B1 ytterbium(II) telluride | revTPSS | B0: 44 GPa [measured: bulk modulus 46 GPa (powder, high-pressure X-ray diffraction)]
C15 YFe2 | rev-vdW-DF2 | μ_spin(Y): 0.28 μB | μ_spin(Fe): 1.78 μB [measured: ordered moment 1.77 μB (MgCu2 type, for Fe)]
KSb5S8 (Pc, monoclinic) | MS2 | lattice parameter along the a axis: 8.321 Å | unit-cell edge length b: 19.522 Å | unit-cell edge length c: 12.157 Å | unit cell parameter beta: 131.80 deg
infinite-layer LaNiO2 | PBE0 | lattice parameter along the a axis: 3.974 Å | unit-cell edge length c: 3.330 Å [measured: a = 3.958, c = 3.363 Å (infinite-layer tetragonal, 300 K, powder XRD)]
rutile-type cobaltous fluoride | HSEsol | lattice parameter along the a axis: 4.649 Å | unit-cell edge length c: 3.150 Å [measured: a = 4.699, c = 3.196 Å (rutile type)]
antifluorite diberyllium boride (Fm-3m, cubic) | vdW-DF2 | lattice parameter along the a axis: 4.576 Å [measured: a = 4.661 Å (fluorite type)]
trimagnesium diborate (Mg3(BO3)2) (Pnnm, orthorhombic) | r2SCAN meta-GGA | high-frequency dielectric constant ε∞: 2.75
Zr2Ag (I4/mmm, tetragonal) | OFR2 | formation energy per atom: -0.12 eV/atom
tetragonal magnesium difluoride | r2SCAN, at 300 K with vibrations | V/N: 11.0 A^3/atom [measured: volume 10.73 Å³/atom (diffraction)]
perovskite NaOsO3 | r2SCAN+D4 | lattice parameter along the a axis: 5.367 Å | unit-cell edge length b: 7.548 Å | unit-cell edge length c: 5.301 Å [measured: a = 5.338, b = 5.383, c = 7.582 Å (orthorhombic perovskite, single crystal, Pbnm setting, single-crystal XRD, on the paper's own axes)]
cerium monosulfide (CeS) (Fm-3m, cubic) | r2SCAN0 | lattice parameter along the a axis: 5.805 Å [measured: a = 5.778 Å]
L12 scandium trialuminide | PET-OMat (a learned potential that was trained on PBE), at its own relaxed structure and not DFT's | V/N: 17.3 A^3/atom
β-brass (CuZn) (Pm-3m) | RPBE | B0: 102 GPa [measured: bulk modulus 116.2 GPa (from measured elastic constants)]
hexagonal WC (P-6m2) | r2SCAN meta-GGA | lattice parameter along the a axis: 2.912 Å | unit-cell edge length c: 2.836 Å [measured: a = 2.91 Å (hP2)]
tetragonal bismuth(III) oxyiodide (P4/nmm, tetragonal) | r2SCAN meta-GGA (remark: the highest polar mode's) | zone-center TO phonon frequency: 450 1/cm
PbCu2O2 (C2/c, monoclinic), on the r2SCAN structure | r2SCAN0 | theoretical Eg^dir: 2.61 eV [measured: band gap 1.7 eV (powder, optical measurement)]
CsCdInTe3 (C2/c, monoclinic) | r2SCAN meta-GGA | V/N: 41.4 A^3/atom [measured: volume 39.58 Å³/atom (293 K, diffraction)]
CsAg5Te3 (P4_2/mnm, tetragonal) | AM05 | lattice parameter along the a axis: 14.592 Å | unit-cell edge length c: 4.519 Å [measured: a = 14.67, c = 4.6 Å]
SnNb2O6 (C2/c), on the r2SCAN structure | G0W0 from HSE06 | theoretical band-gap energy: 3.30 eV [measured: optical gap 2.3 eV (powder, diffuse reflectance)]
Li3NiCoMnO6 (C2, monoclinic) | DFT-LDA | μ_spin(Ni): 1.38 μB | μ_spin(Mn): 2.25 μB
rhodium monogermanide (RhGe) (Pnma, orthorhombic) | PBE+D3 | lattice parameter along the a axis: 5.691 Å | unit-cell edge length b: 3.232 Å | unit-cell edge length c: 6.486 Å [measured: a = 5.704, b = 3.215, c = 6.504 Å (orthorhombic MnP-type, Pnma setting, single crystal X-ray diffraction, on the paper's own axes)]
La2ZrS5 (Pnma, orthorhombic) | vdW-DF2 | lattice parameter along the a axis: 12.025 Å | unit-cell edge length b: 8.331 Å | unit-cell edge length c: 7.677 Å [measured: a = 11.478, b = 8.201, c = 7.38 Å (100 K, diffraction, on the paper's own axes)]
2H-tungsten(IV) selenide | r2SCAN-L | lattice parameter along the a axis: 3.327 Å | unit-cell edge length c: 13.711 Å [measured: a = 3.282, c = 12.96 Å (2H hexagonal, quoted from earlier work)]
Cs2Ba3(P2O7)2 (P2_12_12_1, orthorhombic) | r2SCAN0 | V/N: 17.6 A^3/atom [measured: volume 17.60 Å³/atom (296 K, diffraction)]
Mg10Si3O14(OH)4 (Pnn2) | AM05 | B0: 139 GPa [measured: Mg10Si3O14(OH)4 (superhydrous phase B, Pnnm): bulk modulus 142.6 GPa (quartz pressure standard, diamond anvil cell)]
Pb2VO2(SeO3)2Cl (P21), on the r2SCAN structure | HLE17 | theoretical Eg^dir: 1.43 eV
tetragonal barium tungsten oxide | DFT-LDA | static dielectric constant: 9.1 [measured: static permittivity 8 (ceramic, microwave frequency)]
cerium tetraboride (CeB4) (P4/mbm, tetragonal) | vdW-DF2 | lattice parameter along the a axis: 7.275 Å | unit-cell edge length c: 4.157 Å [measured: a = 7.205, c = 4.091 Å (tetragonal)]
cubic double perovskite barium magnesium tungstate | r2SCANh | V/N: 13.3 A^3/atom [measured: volume 13.35 Å³/atom (diffraction)]
yttrium trichloride (YCl3) (C2/m, monoclinic) | PBE+D3 | theoretical Eg^dir: 4.64 eV
tellurium(IV) iodide (TeI4) (I4_1/amd, tetragonal) | HSE06 hybrid DFT | V/N: 50.6 A^3/atom
RbY(TeO3)2 (Pnma), on the r2SCAN structure | CAM-B3LYP | theoretical band-gap energy: 7.29 eV